First-principles data

formula	space group	case	method	volume [Å³ per atom]	observed
rock-salt zinc monosulfide	-	-	HSE06 hybrid DFT	16	ZnS (16-layer polytype, P63mc): volume 19.78 Å³/atom (diffraction)
MgY2Al	Fm-3m	-	r2SCAN meta-GGA	25	-
BaAu2GaGe	I-4m2	-0.75% biaxial strain in the (110) plane	rev-vdW-DF2	24	-
NbVWSi6	#42	-	DFT-LDA	13	-
SnGe7Si4	#1	(001) plane strained biaxially by -0.8%	GFN1-xTB (tight binding)	24	-
In3Al3As2Sb4	#156	-	r2SCAN meta-GGA	30	-
HfMo2CN2	I4mm	-	r2SCAN+D3(BJ)+SOC	11	-
ScRu2P2	I4/mmm	-	DFT (PBEsol)	14	-
TeBr3	#8	under an applied pressure of 2 GPa	r2SCAN+D4	31	-
NbRu2In	#225	-	TM	16	-
Ba3Pb2SnS6	#5	-	MACE-MPA-0 (machine-learned potential)	31	-
CsRb3Te2	P-4m2	-	DFT (PBEsol)	52	-
Ca2SSe	#166	under uniaxial strain of +1.5% in the [0001] direction	DFT (PBEsol)	24	-
Rb2Li2TeSe	#74	-	DFT (PBEsol)	29	-
TiTa2Si2	#127	-	BLYP	16	-
gold(III) phosphate	#15	-	r2SCAN meta-GGA	14	-